We ran r2SCAN meta-GGA on hexagonal Ti4SiC2 [P6_3/mmc, #194] and found that its mass per unit volume is 4.44 g cm⁻³, its energy above the lowest-energy combination of other phases is 130 meV/atom, its cohesive energy of the solid is 6.31 eV/atom and its D(E_F) is 0.48 per eV per atom.
When monoclinic SrPbO2 [P2_1/m, #11] is calculated with r2SCAN meta-GGA, the shear modulus is 14 GPa and the E-modulus is 35 GPa.
We ran HSE06 hybrid DFT on monoclinic SmTiO3Cl [C2/m, #12] and found that its ε_inf is 4.00, its min. optical phonon freq. (Γ point) is 59 1/cm and its wavenumber of the highest vibrational mode at the Brillouin zone center with TO–LO splitting is 822 1/cm.
We ran r2SCAN with the coupling to phonons on ScNiSi [Pnma] and found that its linear specific heat coefficient γ_el (r2SCAN, incl. any SOC correction) is 4.17 mJ/(mol K²).
We ran r2SCAN meta-GGA on Mg2Pt2Ga [C2/c] and found that its net magnetization is 0.00 μ_B/atom.
We ran r2SCAN meta-GGA on tetragonal Zr2N(101) [P4_2/mnm, #136] and found that its work function is 3.04 eV.
We ran r2SCAN+rVV10 on hexagonal In2TeSe [P-6m2, #187] and found that its mass per unit volume is 5.58 g cm⁻³, its energy above the lowest-energy combination of other phases is 19 meV/atom and its cohesive energy of the solid is 3.15 eV/atom.
We ran r2SCAN+rVV10 on cubic Zr3In(111) [Pm-3m, #221] and found that its work function is 4.19 eV.
We ran r2SCAN meta-GGA on tetragonal Rb2HgSnSe4 [I-42m, #121] and found that its bulk modulus is 21 GPa.
We ran r2SCAN meta-GGA on orthorhombic Ti3B4 [Immm, #71] and found that its volume is 9.7 Å3/atom.
We ran r2SCAN+D4 on rhombohedral Sc2GeI2 [R-3m, #166] and found that its calculated electronic band gap is 0.19 eV.
When scheelite-type BaMoO4 [I41/a] is calculated with r2SCAN meta-GGA, the LTC in the direction of easiest heat flow at 300 K from the phonon Boltzmann equation at the r2SCAN level is 2.75 W/m·K.
When arsenopyrite-type FeAsTe is calculated with HSE06 hybrid DFT, the calculated lowest direct bandgap is 1.61 eV.
We ran r2SCAN meta-GGA on rhombohedral bismuth scandium oxide (BiScO3) [R3c, #161] and found that its net magnetization is 0.00 μ_B/atom.
We ran Boltzmann equation in the hybrid HSE06 on InF3 [R-3c] (remark: relaxed again to an a axis 6% longer than its try's) and found that its fractional contribution of the wave-like channel to κ_ph at T = 300 K (BTE, HSE06 force constants) is 12.70 %, its lattice thermal conductivity anisotropy ratio κ_max/κ_min at 300 K (BTE, HSE06) is 1.34, its lattice contribution to the thermal conductivity at 300 K, minimized over direction (Boltzmann equation, HSE06 hybrid functional) is 2.61 W/m·K, its mean fractional phonon linewidth ⟨Γ/ω⟩ at T = 300 K from HSE06 is 4.9 % and its Tr(κ_ph)/3 at 300 K at the HSE06 level is 2.9 W/m·K.
We ran r2SCAN+U on hexagonal Ba3CrSe5 [P6_3/mcm, #193] and found that its mass per unit volume is 5.62 g cm⁻³ and its energy above the lowest-energy combination of other phases is 54 meV/atom.
We ran HSE06 hybrid DFT on triclinic Al4SiO8 [P-1, #2] and found that its calculated lowest direct bandgap is 6.43 eV. In the lab, Al4SiO8 (mullite, Pbam) shows a band gap of 7.7 eV (single crystal, 2:1-mullite).
We ran a fit to the RPA's screening (on r2SCAN's bands) on beta-cadmium(II) oxalate and found that its inverse range of the dielectric screening is 1.42 Å⁻¹.
When InGaS3 [Cmc21] is calculated with G0W0 with spin-orbit coupling, the calculated electronic band gap is 3.02 eV. In the lab, InGaS3 (P61) shows a band gap of 2.73 eV (imaging spectroscopic ellipsometry).
We ran r2SCAN+U on orthorhombic LaMnGaO5 [Pbam, #55] and found that its net magnetization is 0.00 μ_B/atom.
We ran r2SCAN+U on monoclinic Bi5Fe2O12 [C2/m, #12] and found that its volume is 13.6 Å3/atom.
We ran AMSET without the carriers' screening of phonons (r2SCAN's bands fitted to HSE06's, with spin-orbit coupling) on orthorhombic CaPb3Te4 [Cmmm, #65] and found that its AMSET-calculated hole mobility μ_h at 600 K is 57 cm²/Vs, its AMSET power factor S²σ at optimal hole doping at 600 K is 10.2 μW/(cm K²), its p-type Seebeck coefficient S (10¹⁹ cm⁻³, 600 K, AMSET) is 258 μV/K, its dimensionless figure of merit at 600 K, optimized over hole concentration, for an assumed phonon thermal conductivity is 0.33, its hole mobility μ_h at 600 K along the second-highest-mobility axis (AMSET) is 57 cm²/Vs and its intrinsic hole–polar-phonon scattering rate at 600 K is 135.9 per ps.
We ran r2SCAN meta-GGA on orthorhombic Ba2Pd2Sn [Immm, #71] (spin-paired calculation) and found that its mass per unit volume is 7.15 g cm⁻³, its cohesive energy of the solid is 3.80 eV/atom and its D(E_F) is 0.547 per eV per atom.
When rhombohedral Mg3Ga2Se6 [R3, #146] is calculated with r2SCAN meta-GGA, the mass per unit volume is 3.90 g cm⁻³, the energy above the lowest-energy combination of other phases is 44 meV/atom and the cohesive energy of the solid is 3.45 eV/atom.
When trigonal LiBiSnTe3 [P3m1, #156] is calculated with r2SCAN+rVV10, the bulk modulus is 36 GPa.
When monoclinic Ba2PrOsO6 [C2/m, #12] is calculated with HSE06 hybrid DFT (remark: 4f levels left out), the calculated lowest direct bandgap is 2.22 eV and the calculated band gap including spin-orbit coupling is 1.97 eV.
We ran r2SCAN meta-GGA on the (10-12) surface of HfZr3C2 [P-3m1] and found that its surface energy per unit area is 1.75 J m⁻².
When trigonal silicon(IV) selenide (SiSe2) [P-3m1, #164] is calculated with QSGW, the minimum direct band gap (QSGW) is 2.45 eV.
When the (102) surface of TbAu2Si2 [I4/mmm] is calculated with r2SCAN meta-GGA, the surface energy per unit area is 1.04 J m⁻².
We ran r2SCAN meta-GGA on Ta3GaC [Cmcm] and found that its shear modulus is 105 GPa and its E-modulus is 274 GPa.
We ran isotropic Eliashberg theory in r2SCAN on orthorhombic La3OsSi2 [Pnma, #62] and found that its superconducting T_c within the isotropic approximation to Eliashberg theory is 10.5 K.
When Ca3GeN3 [R-3] is calculated with r2SCAN meta-GGA, the formation energy per atom is -0.99 eV/atom.